Experiment gives Ga2S3 (Cc) a volume of 21.34 Å³/atom (294 K, diffraction). Calculations on monoclinic Ga2S3 with DFT (r2SCAN) yield a volume of 22.0 Å³/atom. Calculations on Ca9Bi3N2(10-10) (P-3m1) (CaBi termination above 2 Ca and, on the other side, 2 Ca termination above CaBiN, 2 Ca and CaBiN) with r2SCAN+rVV10 yield an average surface energy of 0.78 J m⁻² and an azimuthally averaged mean surface stress (tensile > 0) of 0.7 N/m. Calculations on Ba2Cu3VS6(100) (C2/c) (Ba termination above 3 S, from the bulk band edges) with hybrid DFT (HSE06) yield an ionization energy of 4.78 eV. Calculations on P2TeS8 (C2/m) with r2SCAN+rVV10 yield a formation energy relative to the convex hull of 87 meV per atom, a cohesive energy of the solid of 3.17 eV atom⁻¹, a volumetric mass density of 2.56 g/cm^3 and a formation energy with SOC of -0.052 eV atom⁻¹. With DFT (r2SCAN), we obtain for CuRhSiS4(110) (Imma) (half a layer of Cu termination above 2 S, from the bulk band edges) an ionization energy of 5.64 eV. With r2SCAN with HSE06 band edges, we obtain for a F-for-O substitution in orthorhombic Cs2SO4 (4c (0.44, 0.25, 0.59)) a transition level ε(1−/0) measured from the VBM of 3.93 eV and a transition level ε(1−/0) measured down from the CBM of 3.08 eV. Calculations on PdGe2(100) (Fm-3m) (2 Ge termination above Pd) with DFT (r2SCAN) yield an E_vac − E_F of 4.24 eV. Calculations on Y2Pd2In(201) (P4/mbm) (Pd termination above Y) with DFT (r2SCAN) yield a Pd surface-atom displacement along the outward normal, referenced to the slab center of -0.20 angstrom. With hybrid DFT (HSE06), we obtain for half-Heusler DyPtSb(100) (DySb termination above Pt, from the bulk band edges) (remark: 4f levels left out) an ionization energy of 3.42 eV. With DFT (r2SCAN), we obtain for the (001) surface of Y2PdSi3 (Fmmm) (ending in 2 Y over PdSi and, on the other side, ending in PdSi over 2 Si) an average surface energy of 1.84 J m⁻² and an azimuthally averaged mean surface stress (tensile > 0) of 1.0 N/m. Calculations on CrH2(110) (I4/mmm) (half a layer of H termination above Cr) with DFT (r2SCAN) yield an E_vac − E_F of 5.07 eV. With r2SCAN with HSE06 band edges, we obtain for O on P's site in ZnAlPSe (R3m) (in the growth that favours it most) a formation energy ΔE_f with the Fermi level at the center of the bandgap of 2.58 eV. With DFT (r2SCAN), we obtain for Sr4In2N(001) (I41/amd) (In termination above Sr) an E_vac − E_F of 3.15 eV. With DD-RSH-CAM, we obtain for a S-site vacancy in HgIn4P4S (R3m) a transition level ε(0/2+) measured from the VBM of 0.62 eV and a transition level ε(0/2+) measured down from the CBM of 0.61 eV. Calculations on Mg on In's site in In2S3 (I41/amd) (site 8e at 0 0.25 0.2, in the growth that favours it most) with r2SCAN with HSE06 band edges yield a formation energy in the +2 charge state with the Fermi level at the valence band maximum of 0.69 eV, a formation energy in the 0 charge state with the Fermi level at the valence band maximum of 1.02 eV and a formation energy in the -1 charge state with the Fermi level at the valence band maximum of 1.55 eV. With hybrid DFT (HSE06), we obtain for a Li-for-Al substitution paired with a Si-for-Al substitution in wurtzite AlN (P63mc) a complex binding energy (positive = bound) for p-type limit, E_F = E_v of -0.12 eV, a complex binding energy (positive = bound) for E_F = E_v + E_g/2 of 1.26 eV, a complex binding energy (positive = bound) for n-type limit, E_F = E_c of 1.14 eV and a complex binding energy (positive = bound) for neutral defects of 5.30 eV.